We ran r2SCAN on AuCdSb in F-43m and found that its heat of formation is -0.13 eV atom⁻¹. We ran r2SCAN+rVV10 on rhenium ditelluride in P-1, #2 and found that its heat of formation is -0.11 eV atom⁻¹. When CaFeF5 in P21/c, #14 is calculated with r2SCAN+U, the heat of formation is -3.32 eV atom⁻¹. When PdIn2 in Fm-3m is calculated with r2SCAN, the r2SCAN BTE mean free path Λ50 at 50% thermal conductivity accumulation at 300 K is 27.1 nm and the four-phonon scattering rate of heat-carrying phonons normalized to their total rate at 300 K (Boltzmann equation, r2SCAN functional) is 11.9 %. Experimentally, Co2TiSn (Fm-3m) has a volume of 13.91 Å³/atom (diffraction). When L21 Co2TiSn is calculated with r2SCAN, the V/N is 13.9 Å^3/atom. When Ti3C in Immm, #71 is calculated with r2SCAN, the heat of formation is -0.48 eV atom⁻¹. We ran r2SCAN on Ag6CrCl12 in R-3, #148 (remark: the magnetic order is undecided) and found that its net magnetic moment μ is 0.14 Bohr magnetons per atom. When CaCu4Al8 in I4/mmm, #139 is calculated with r2SCAN, the bulk modulus B is 105 GPa.